Calculated properties

Experiment gives BaMn2Ge2 (I4/mmm) an ordered moment of 3.66 μB (for Mn, 2 K, neutron powder diffraction).
Q: What does r2SCAN give for BaMn<sub>2</sub>Ge<sub>2</sub> (barium manganese germanide) in No. 139?
A: The D(E) averaged from about 0.2 eV below to about 0.2 eV above E<sub>F</sub> is 0.662 states/eV per atom, the spin polarization near E<sub>F</sub> is 4.57 % and the largest local magnetic moment (spin contribution) is 3.083 Bohr magnetons.

Q: What does r2SCAN+D3(BJ) give for ZnAg<sub>2</sub>Ba<sub>2</sub>O<sub>2</sub>S<sub>2</sub> in No. 139?
A: The min. optical phonon freq. at Γ (imag. as negative) is 48.10 cm⁻¹, the mean electronic dielectric constant ε<sub>∞</sub> is 5.964 and the directionally averaged long-wavelength refractive index is 2.442.